Simulation summary

Task: estimate the DFT (PBE) result for Li2F (space group P-3m1) (at the lattice parameters of Ag2F).
Answer: calculated VBM–CBM gap 0.00 eV

As measured, unstrained LiF (Fm-3m) has a band gap of 13.6 eV (direct).
Task: estimate the GW (G0W0 from PBE) result for wurtzite LiF (ε_biax = +1% in the (11-20) plane).
Answer: calculated VBM–CBM gap 11.98 eV

Task: estimate the r²SCAN+D3(BJ) result for VHfZrNbO8 (space group I-4) (at 6 GPa).
Answer: calculated VBM–CBM gap 0.86 eV

Task: estimate the r2SCAN meta-GGA result for ScZrRu3Ni3 (space group P-4m2) (at 2.5 GPa).
Answer: calculated VBM–CBM gap 0.00 eV

Task: estimate the PBE0 result for B4N3P (space group P-6m2).
Answer: calculated VBM–CBM gap 0.98 eV

Experimentally, Ge2Sb2Te5 (P-3m1) has an optical gap of 0.5 eV (hexagonal).
Q: What does rVV10 give for hexagonal Ge2Sb2Te5 (space group P-3m1)?
A: The calculated VBM–CBM gap is 0.32 eV.

Q: What does DFT (PBE) give for Zr2Fe3Ge (space group P63/mmc) (+2% uniaxial strain along [0001])?
A: The calculated VBM–CBM gap is 0.00 eV.

Task: estimate the DFT (PBEsol) result for CoPdSi2 (space group P4mm).
Answer: calculated VBM–CBM gap 0.00 eV

Task: estimate the BLYP result for HfWO4 (space group Pc) (+6.75% shear, axes [001] and [010]).
Answer: calculated VBM–CBM gap 0.00 eV

Task: estimate the HSE06@PBE result for SnHgZnTe3 (space group Cm).
Answer: calculated VBM–CBM gap 1.15 eV

Task: estimate the DFT-LDA result for SnZnO2 (space group Cm).
Answer: calculated VBM–CBM gap 1.64 eV

Q: What does HSE03 give for a free-standing 2D crystal of CrPS4?
A: The calculated VBM–CBM gap is 1.93 eV.

Measurements on In3AlP4 (alloy, P63mc) find a band gap of 2.05 eV (nanostructure, 300 K, cathodoluminescence).
Q: What does DFT (PBE) give for In3AlP4 (space group P-4m2)?
A: The calculated VBM–CBM gap is 1.17 eV.

Experimentally, GaAlO3 (alloy, R-3c) has a band gap of 6.45 eV (film, XPS energy-loss onset).
Task: estimate the optB88-vdW result for GaAlO3 (space group Imma).
Answer: calculated VBM–CBM gap 1.96 eV

Task: estimate the DFT-LDA result for LiCuBr2 (space group P-4m2) (ε_biax = +0.75% in the (001) plane).
Answer: calculated VBM–CBM gap 1.64 eV

Experimentally, CdSe (hexagonal, P63mc) has a band gap of 1.7 eV.
Q: What does PBE+D4 give for CdSe (space group Fm-3m) (starting from the Pmmn structure)?
A: The calculated VBM–CBM gap is 0.00 eV.

Q: What does r2SCAN meta-GGA give for LaAu (space group Cmcm) (+6.75% shear, axes [100] and [001])?
A: The calculated VBM–CBM gap is 0.00 eV.

Task: estimate the PBE+D3(BJ) result for W2S3Se (space group P2_1/m).
Answer: calculated VBM–CBM gap 0.81 eV

Task: estimate the GW (G0W0 from PBE) result for AlB2N2P (space group P3m1).
Answer: calculated VBM–CBM gap 1.85 eV

Q: What does DFT-LDA give for IrCo2NiSi8 (space group C2/m)?
A: The calculated VBM–CBM gap is 0.00 eV.

Task: estimate the HSE06 hybrid DFT result for LaAlH6 (space group R-3m) (ε_biax = +0.5% in the (0001) plane).
Answer: calculated VBM–CBM gap 3.40 eV

Task: estimate the DFT (PBEsol) result for PtPdRu2Si4 (space group Pm).
Answer: calculated VBM–CBM gap 0.00 eV

Task: estimate the HSE06@PBE result for Pb2AlNbO6 (space group P4/mmm).
Answer: calculated VBM–CBM gap 2.28 eV

Task: estimate the PBEsol0 result for Na6PBi (space group P-6m2) (ε_biax = +1.5% in the (0001) plane).
Answer: calculated VBM–CBM gap 0.96 eV

Experiment gives LiGaO2 (Pna21) a band gap of 5.2 eV.
Q: What does HSE06@PBE give for LiGaO2 (space group Cmmm)?
A: The calculated VBM–CBM gap is 4.39 eV.

Q: What does r2SCAN meta-GGA give for NaFeN (space group P6_3mc) (ε_biax = -0.5% in the (10-10) plane)?
A: The calculated VBM–CBM gap is 0.51 eV.

Task: estimate the DFT (PBEsol) result for MnNb2O6 (space group P42/mnm).
Answer: calculated VBM–CBM gap 0.35 eV

Q: What does HSE06@PBE give for Sn2GeSi7 (space group Cm) (ε_biax = -1% in the (010) plane)?
A: The calculated VBM–CBM gap is 0.94 eV.

Task: estimate the HSE06 hybrid DFT result for In4GaScN6 (space group Cm).
Answer: calculated VBM–CBM gap 1.92 eV

Task: estimate the r2SCAN meta-GGA result for Ni4Sn3Si (space group Pm) ((010) in-plane biaxial strain of +3%, no out-of-plane cell relaxation).
Answer: calculated VBM–CBM gap 0.00 eV

Experiment gives CsF (Fm-3m) a band gap of 9.9 eV.
Q: What does SCAN give for rock-salt CsF?
A: The calculated VBM–CBM gap is 6.08 eV.

Q: What does DFT-LDA give for WMoTe4 (space group P-6m2) ((0001) in-plane biaxial strain of -2.25%, no out-of-plane cell relaxation)?
A: The calculated VBM–CBM gap is 0.61 eV.